| Compound | Symmetry | Case | Functional | Result | lab value |
|---|---|---|---|---|---|
| PdV5 | #65 | - | PET-MAD-S 1.6 (machine-learned potential) | formation energy -0.07 eV/atom | - |
| AlRu | #198 | - | MACE-MPA-0 (machine-learned potential) | volume 13.9 Å³/atom | AlRu (Pm-3m): volume = 13.39 Å³/atom (diffraction) |
| F2Mg | #205 | - | DFT (r2SCAN) | volume 9.9 Å³/atom | F2Mg (P42/mnm): volume = 10.88 Å³/atom (diffraction) |
| CHfNZr | #51 | - | OFR2 | density of states within about 0.2 eV of the Fermi level 0.406 states/eV per atom | - |
| AuNa4P2Rb | #166 | - | DFT (r2SCAN) | formation energy -0.53 eV/atom | - |
| alpha-SnS | Pnma | at 1.5 GPa | DFT (r2SCAN) | longest distance from Sn to its first shell of neighbours 2.641 Å; change in volume -5.134 % | - |
| BaSr2S3 | P-3m1 | - | DFT (r2SCAN) | highest zone-centre vibration of the computed cell 258.9 cm⁻¹ | - |
| CsS2Sc | #194 | - | DFT (r2SCAN) | calculated band gap 2.06 eV | - |